* LaIn3 (Pm-3m, no. 221): PET-OMat-S (machine-learned potential) lowest zone-center optical phonon frequency (negative if imaginary) 68.30 1/cm
* NbWSSe3 (P3m1): PBE+D3(BJ) heat of formation -0.8 eV per atom
* RuCo3Ni (R3m, no. 160), with the lattice vectors of FeCo3Ni: r2SCAN+rVV10 density of electronic states g(E) within roughly 0.2 eV on either side of the Fermi level 0.922 states/eV per atom, spin polarisation of the electronic states near the Fermi level -28.80 %, largest single-site spin moment (m_max) 1.887 μ_B
* ordered Si0.5Ge0.5 (P3m1, no. 156): MACE-MPA-0 (machine-learned potential) V/N 22 Å³ per atom
* ordered Ge0.25Si0.75O2 (C2/m, no. 12), at 4 GPa: DFT-PBEsol V/N 8 Å³ per atom
* hexagonal tungsten(VI) oxide (P6/mmm, no. 191): DFT-PBE bulk elastic modulus 177 GPa [expt.: WO3 (P21/c): bulk modulus = 27 GPa]
* ordered CdS0.8Te0.2 (I4/m, no. 87): SevenNet-l3i5 (machine-learned potential) lowest zone-center optical phonon frequency (negative if imaginary) -37.41 1/cm
* SrSnHfZrO6 (R3m, no. 160): DFT-PBE (remark: without LO-TO splitting) highest phonon wavenumber at q = 0 (without LO–TO splitting) 800 1/cm
* Ta3SiC4 (P-43m, no. 215): PET-OMat-S (machine-learned potential) (remark: without LO-TO splitting) highest phonon wavenumber at q = 0 (without LO–TO splitting) 692 1/cm
* AgGaSSe, atomically thin sheet: DFT (LDA) mean NN distance 2.410 Å, out-of-plane distance between the outermost atoms 4.685 Å, a-axis length 3.701 Å, average nearest-neighbor distance at the 4-coordinate Ag site 2.452 Å
* ordered K0.5Li0.5NbO3 (R3, no. 146): DFT (LDA) theoretical Eg 2.7 eV
* rock-salt vanadium monocarbide (Fm-3m, no. 225), biaxial ε∥ = +2%, (001) plane: PET-OMat-S (machine-learned potential) energy difference ΔE with respect to the unstrained lattice 14.53 meV/atom, direction-averaged in-plane stress σip (positive for tension) 12.35 GPa
* PtPbSeTe (P4/mmm, no. 123): DFT-PBEsol heat of formation -0.1 eV per atom
* C (Fd-3m): DFT-r2SCAN VRH shear modulus G 546.5 GPa, E_Hill 1167 GPa, elastic stiffness constant C11 1108 GPa, elastic stiffness constant C12 121.4 GPa, elastic stiffness constant C44 585.0 GPa [expt.: shear modulus = 535 GPa (diamond), Young's modulus = 1200 GPa (diamond, approximate value), C11 = 1100 GPa (diamond, single crystal, adiabatic), C12 = 124 GPa (diamond, single crystal, 298 K, adiabatic), C44 = 576 GPa (cubic, single crystal)]
* Rh2O3(II)-type indium(III) oxide, biaxial ε∥ = +1.5%, (001) plane: DFT-r2SCAN energy difference ΔE with respect to the unstrained lattice 4.826 meV/atom, direction-averaged in-plane stress σip (positive for tension) 4.378 GPa
* hexagonal LiO (P63/mmc), -0.8% uniaxial strain along [11-20]: DFT-PBE V/N 8 Å³ per atom [expt.: unstrained LiO (P63/mmc): volume = 8.37 Å³/atom (diffraction)]
* AuSiAs (F-43m, no. 216): MACE-MPA-0 (machine-learned potential) V/N 20 Å³ per atom
* simple cubic antimony, at 3 GPa: rSCAN V/N 28 Å³ per atom [expt.: Sb (Pm-3m) at ambient pressure: volume = 31.55 Å³/atom (diffraction)]
* niobium arsenide (Fm-3m, no. 225): WC V/N 18 Å³ per atom [expt.: NbAs (I41md): volume = 17.39 Å³/atom (diffraction)]
* TaSnS3Se, atomically thin sheet, biaxial strain ε∥ = +1%: DFT-PBE workfunction 5.4 eV
* ordered Hf0.5Ti0.5S3, atomically thin sheet, biaxial strain ε∥ = -2%: DFT-PBE (remark: doubtful: the gap is so narrow that the bands may be inverted) me* 0.49 m_0
* zinc indium selenide (I-4, no. 82): MACE-MPA-0 (machine-learned potential) ΔE (vs. Aem2 phase) -9.120 meV/atom
* KLi6BiO6 (R-3m), +1.5% uniaxial strain along [1-100], other dimensions held: DFT-PBEsol me* 0.48 m_0
* Na2PtO2 (Immm, no. 71), +2.4% biaxial strain in (001), no Poisson relaxation: DFT-PBEsol theoretical Eg 1.1 eV
* IrRuNi2Si4 (Pm, no. 6): DFT-r2SCAN (remark: doubtful: it includes the strain energy of another functional's geometry) heat of formation -0.6 eV per atom
* AuIn2 (P-3m1, no. 164): DFT-PBEsol elastic stiffness constant C13 58.24 GPa, elastic stiffness constant C33 118.6 GPa, elastic stiffness constant C44 21.52 GPa, polycrystalline Poisson's ratio ν (Hill average) 0.378, vL (polycrystal) 2.632 km s⁻¹, transverse wave speed cT in a polycrystalline solid 1.165 km s⁻¹
* VSnTe4 (P3m1, no. 156), spin-unpolarized: optB88-vdW density of electronic states g(E) within roughly 0.4 eV on either side of the Fermi level 0.955 states/eV per atom
* HfVO4 (Pmn2_1, no. 31): DFT-PBEsol magnetic moment 0.2 μ_B/atom
* InAg7O4 (P2/m, no. 10): DFT-PBE (remark: doubtful: the gap is so narrow that the bands may be inverted) reciprocal of the direction-averaged inverse hole effective mass 0.651 m_0
* W2TeO9 (Cmmm, no. 65), under +3% shear between [100] and [001]: HSE06@PBE theoretical Eg 2.2 eV
* In2SeS (P63mc), at 2 GPa: PBE+D3(BJ) lowest zone-center optical phonon frequency (negative if imaginary) 26.49 1/cm
* LiBe2Ge2 (P4/nmm, no. 129): DFT-PBE theoretical Eg 0.0 eV